{"compound": "IrSi2", "space_group": "C2/m", "method": "DFT-PBEsol", "volume [Å3/atom]": 15}
{"compound": "CoB", "space_group": "Pnma", "method": "DFT-r2SCAN", "volume [Å3/atom]": 8, "measured": "volume 7.86 Å³/atom (diffraction)"}
{"compound": "Sr3Ir8PbGe6Si2", "space_group": "P4mm", "method": "DFT-r2SCAN", "volume [Å3/atom]": 19}
{"compound": "Cu16Cd7PdSi8Te8S24", "space_group": "Cm", "method": "DFT-HSE06", "volume [Å3/atom]": 21}
{"compound": "BaAgZnAlTe4", "space_group": "I-4", "method": "r2SCAN+rVV10", "volume [Å3/atom]": 31}
{"compound": "HfMnSi", "space_group": "P-62m", "method": "DFT-r2SCAN", "volume [Å3/atom]": 16}
{"compound": "Pb12O17", "space_group": "P1", "method": "DFT-r2SCAN", "volume [Å3/atom]": 18}
{"compound": "Rb2BeSe2", "space_group": "Ibam", "method": "r2SCAN+rVV10", "volume [Å3/atom]": 29}
{"compound": "ZnGa2Se2S2", "space_group": "P-42m", "method": "r2SCAN+rVV10", "volume [Å3/atom]": 22}
{"compound": "Sr5Ir16O32", "space_group": "Cm", "method": "DFT-r2SCAN", "volume [Å3/atom]": 14}
{"compound": "Fe2CrO4", "space_group": "P4_122", "method": "r2SCAN+U", "volume [Å3/atom]": 11}
{"compound": "Nd2W3O12", "space_group": "C2/c", "method": "DFT-HSE06", "volume [Å3/atom]": 15, "measured": "volume 14.36 Å³/atom (293 K, diffraction)"}
{"compound": "Na2AgAs", "space_group": "Cmcm", "method": "r2SCAN+rVV10", "volume [Å3/atom]": 22, "measured": "Na2AgAs (C2221): volume 22.60 Å³/atom (diffraction)"}
{"compound": "MgS", "space_group": "P6_3/mmc", "method": "DFT-HSE06", "volume [Å3/atom]": 21, "measured": "MgS (Fm-3m): volume 17.61 Å³/atom (diffraction)"}
{"compound": "Ba2AlNbO6", "space_group": "Pmc21", "method": "DFT-r2SCAN", "volume [Å3/atom]": 16}
{"compound": "NaTi9Ta4NS25", "space_group": "P3", "method": "DFT-r2SCAN", "volume [Å3/atom]": 22}